Calculated properties

We ran DFT (r2SCAN) on V2Pd8NiRu (space group #12) (+2.4% uniaxial strain along [010]) and found that its mean atomic volume is 14 Å^3/atom.
We ran DFT (PBEsol) on SrGa2P2 (space group #166) and found that its mean atomic volume is 22 Å^3/atom.
We ran DFT (r2SCAN) on Ti6SeO5 (space group #189) (+2% biaxial strain in the (10-10) plane) and found that its mean atomic volume is 11 Å^3/atom.
When Al2Ga2NAs3 (space group #25) is calculated with DFT-LDA, the mean atomic volume is 19 Å^3/atom.
When NaIrTe2 (space group #194) (+0.75% biaxial strain in the (0001) plane) is calculated with MS1, the mean atomic volume is 26 Å^3/atom.
When Ba2AuP (space group R-3m) is calculated with PET-OMAD-S (machine-learned potential), the mean atomic volume is 35 Å^3/atom.
We ran SCAN+rVV10 on Sc6O (space group #162) (at 1.5 GPa) and found that its mean atomic volume is 20 Å^3/atom.
We ran optB88-vdW on Ag4Cu (space group I4/mmm) and found that its mean atomic volume is 16 Å^3/atom.
We ran HSEsol on YSc3Hf4Ag4 (space group Cm) and found that its mean atomic volume is 21 Å^3/atom.
When MnRuNiAl (space group #216) (+2.25% uniaxial strain along [001]) is calculated with SCAN+rVV10, the mean atomic volume is 13 Å^3/atom.
We ran DFT (r2SCAN) on L12 MnPt3 (space group Pm-3m) (+0.8% biaxial strain in the (110) plane) and found that its mean atomic volume is 15 Å^3/atom. In the lab, unstrained MnPt3 (Pm-3m) shows a volume of 14.83 Å³/atom (diffraction).
We ran DFT (PBEsol) on InGa2P2Sb (space group Imm2) (-2.25% uniaxial strain along [010]) and found that its mean atomic volume is 24 Å^3/atom.
When LiTlZrF6 (space group #149) (+3% biaxial strain in the (0001) plane) is calculated with MACE-MPA-0 (machine-learned potential), the mean atomic volume is 19 Å^3/atom.
When IGZO (InGaZnO4) (space group #160) (-3% biaxial strain in the (11-20) plane) is calculated with MACE-MPA-0 (machine-learned potential), the mean atomic volume is 12 Å^3/atom.
We ran EAM (force field) on TiNiCo4 (space group #216) and found that its mean atomic volume is 12 Å^3/atom.
We ran DFT (r2SCAN) on MoIr3 (space group #194) and found that its mean atomic volume is 14 Å^3/atom. In experiments on it, the volume is 14.29 Å³/atom (diffraction).
We ran DFT (PBEsol) on BaSrIr4Ge4 (space group #65) and found that its mean atomic volume is 19 Å^3/atom.
We ran rVV10+SOC on Zr3S2Se4 (space group #164) (+1% biaxial strain in the (0001) plane) and found that its mean atomic volume is 25 Å^3/atom.
We ran DFT (PBEsol) on Zr6Ga2P (space group #189) and found that its mean atomic volume is 19 Å^3/atom.
When NbAuLi (space group #67) (at 12 GPa) is calculated with HISS, the mean atomic volume is 15 Å^3/atom.
When NiSn4 (space group #69) is calculated with hybrid DFT (HSE06), the mean atomic volume is 23 Å^3/atom.
When rubidium magnesium hydride (RbMgH3) (space group #166) is calculated with r2SCAN+SOC, the mean atomic volume is 15 Å^3/atom.
We ran PET-OMat-S (machine-learned potential) on Be2Ge2PBi3 (space group #5) and found that its mean atomic volume is 26 Å^3/atom.
We ran PET-OMat-S (machine-learned potential) on LaCuRhGe2 (space group #119) and found that its mean atomic volume is 19 Å^3/atom.
When MgRh2In (space group #123) is calculated with hybrid DFT (HSE06), the mean atomic volume is 16 Å^3/atom.
We ran DFT (PBEsol) on Tl2HgSiSe4 (space group #121) (-1.5% biaxial strain in the (100) plane) and found that its mean atomic volume is 26 Å^3/atom.
We ran DFT (r2SCAN) on K2Li4LaAcAs4 (space group #12) and found that its mean atomic volume is 25 Å^3/atom.
When RbKZn2Sb2 (space group #164) is calculated with PET-OMat-S (machine-learned potential), the mean atomic volume is 34 Å^3/atom.
We ran DFT (r2SCAN) on Ag2ZnZrTe4 (space group #82) and found that its mean atomic volume is 32 Å^3/atom.
When SrZnSi (space group #194) is calculated with vdW-DF-cx, the mean atomic volume is 23 Å^3/atom.
When ordered Ga0.8Al0.2N (space group #119) is calculated with hybrid DFT (HSE06), the mean atomic volume is 11 Å^3/atom.
When Zn3SiGe2P6 (space group C2) is calculated with vdW-DF-cx, the mean atomic volume is 20 Å^3/atom.